Computed values

- tetragonal In₃Ga₂P₄As (I4̄m2): PET-OMat-S (machine-learned potential) cell volume per atom 24.7 Å3/atom
- monoclinic K₂SrCd₂Te₄ (C2/m), -1.6% equibiaxial strain in (010): DFT-PBEsol cell volume per atom 34.4 Å3/atom
- monoclinic Fe₂Co₇Pt₃ (Cm), -3% equibiaxial strain in (001): DFT-PBEsol cell volume per atom 11.5 Å3/atom
- monoclinic C₁₀H₁₀Fe (P2₁/c), external pressure of 2 GPa: PET-OMAD-S+D3(BJ) (machine-learned potential) cell volume per atom 7.6 Å3/atom
- C12H10N2Te2 (P1), at 1.5 GPa: PET-OMAD-S+D3(BJ) (machine-learned potential) cell volume per atom 10.0 Å3/atom
- hexagonal Mg₂LaSmCu₄ (P6̄m2), uniaxial [0001] strain of +0.5%: MACE-MPA-0 (machine-learned potential) cell volume per atom 20.6 Å3/atom
- monoclinic ZrSeTe (P2₁/m): r2SCAN+D3(BJ) cell volume per atom 28.7 Å3/atom
- hexagonal Hf₃Zr₃PdSb₂ (P6̄2m): OFR2 cell volume per atom 21.1 Å3/atom
- orthorhombic LaNi (Cmcm): MACE-MPA-0 (machine-learned potential) cell volume per atom 23.1 Å3/atom
- monoclinic ordered Zr₀.₂₅Ti₀.₇₅S₂ (C2/m): r2SCAN+D3(BJ) cell volume per atom 20.6 Å3/atom
- Cd5Hg3Se6Te2 (R3m), -1.5% uniaxial strain along [1-100]: Stillinger-Weber (force field) cell volume per atom 29.1 Å3/atom
- TaNb2MoC4 (P-1), P-1 order: DFT-PBEsol cell volume per atom 10.8 Å3/atom
- orthorhombic ScPtAuCu (Pmmm), +2.25% equibiaxial strain in (001): SevenNet-0 (machine-learned potential) cell volume per atom 16.5 Å3/atom
- tetragonal magnesium boron nitride (P4/mmm): DFT-r2SCAN cell volume per atom 10.6 Å3/atom [experimental value: Mg3BN3 (P63/mmc): volume 12.46 Å³/atom (diffraction)]
- cubic sodium hexafluorotantalate (Fm3̄m), +2% equibiaxial strain in (111): DFT-r2SCAN cell volume per atom 18.2 Å3/atom
- rhombohedral Ge₅SSe₃Te (R3m), R3m chemical order, 14% hetero-pairs: DFT-PBEsol cell volume per atom 22.2 Å3/atom